GGA-PBE gives TaWS4 (#8) (+2.4% uniaxial strain along [100]) a theoretical bandgap of 0.00 eV.
r²SCAN predicts that Mn2Fe3PtNi4 (P4mm) has a theoretical bandgap of 0.00 eV.
HSEsol gives zinc-blende boron monophosphide (-0.5% uniaxial strain along [111]) a theoretical bandgap of 1.86 eV. In the lab, unstrained BP (F-43m) shows a band gap of 2.0 eV (300 K).
SCAN gives Pd8Pb3Si (#187) (at 12 GPa) a theoretical bandgap of 0.00 eV.
GGA-PBE gives Co3Pd (#164) a theoretical bandgap of 0.00 eV.
rev-vdW-DF2 predicts that HfPtS4 (P2/m) (+2.4% biaxial strain in the (100) plane, other dimensions held) has a theoretical bandgap of 0.66 eV.
DFT-LDA predicts that InGa3Te4 (P3m1) (remark: doubtful: the gap is so narrow that the bands may be crossed or inverted) has a theoretical bandgap of 0.11 eV.
HSE06@PBE predicts that LiZn2InS4 (#121) (at 0.5 GPa) has a theoretical bandgap of 3.06 eV.
GW (G₀W₀@PBE) gives α-lithium aluminium oxide (#166) a theoretical bandgap of 9.27 eV.
GGA-PBE gives aluminum(III) oxide (#160) a theoretical bandgap of 4.10 eV. As measured, Al2O3 (corundum (alpha), R-3c) has an optical gap of 8.8 eV (300 K, optical spectroscopy).
MS2 predicts that Ca4PSbO (#107) has a theoretical bandgap of 1.44 eV.
DFT-LDA predicts that Al6PAs2Sb3 (#156) has a theoretical bandgap of 0.40 eV.
GGA-PBEsol gives KSrIn3P4 (#215) a theoretical bandgap of 0.34 eV.
HSE06@PBE predicts that SnSi3O8 (#5) has a theoretical bandgap of 5.29 eV.
GGA-PBE predicts that CdGeSb2Te5 (#156) has a theoretical bandgap of 0.16 eV.
HSE06@PBE gives Pb2Hg2SeTe3 (#8) (-1.2% uniaxial strain along [010]) a theoretical bandgap of 1.19 eV.
DFT-LDA gives BeCdSSe (#160) a theoretical bandgap of 1.86 eV.
DFT-LDA gives SnReSe4 (#156) (at 4 GPa) a theoretical bandgap of 0.00 eV.
HSE06@PBE gives cadmium zirconate (#161) (-3% uniaxial strain along [1-100]) a theoretical bandgap of 4.19 eV.
GGA-PBE predicts that AgCrSeTe (#160) (-1.5% biaxial strain in the (0001) plane) has a theoretical bandgap of 0.00 eV.
GGA-PBEsol predicts that Ti2N2O (Cmc21) has a theoretical bandgap of 2.12 eV.
AM05 predicts that PtPd2NiGe4 (Pm) (+1% biaxial strain in the (001) plane, other dimensions held) has a theoretical bandgap of 0.00 eV.
HSE06@PBE predicts that Cd6SSe5 (#156) (+2.25% shear strain between [0001] and [11-20]) has a theoretical bandgap of 1.32 eV.
HSE06@PBE gives antiferroelectric orthorhombic lead hafnium oxide (-1% uniaxial strain along [010]) a theoretical bandgap of 3.79 eV. Experiment gives unstrained PbHfO3 (perovskite, Pbam) a band gap of 3.4 eV (optical measurement).